Benchmark for Na2NiO2 (Cmc21)

Volume. Calculations give 12.75 Å³/atom with MACE-MPA-0 (machine-learned potential), 11.61 Å³/atom with r²SCAN+U, 11.63 Å³/atom with DFT-r2SCAN, 11.7 Å³/atom with DFT-PBEsol, 12.19 Å³/atom with DFT-PBE, 11.89 Å³/atom with AM05, 11.48 Å³/atom with r²SCAN+rVV10, 11.46 Å³/atom with r²SCAN+U+rVV10, 12.04 Å³/atom with SevenNet-l3i5 (machine-learned potential), 12.01 Å³/atom with vdW-DF-cx and 11.07 Å³/atom with HSE06+D3. Measurements give 11.84 Å³/atom (diffraction).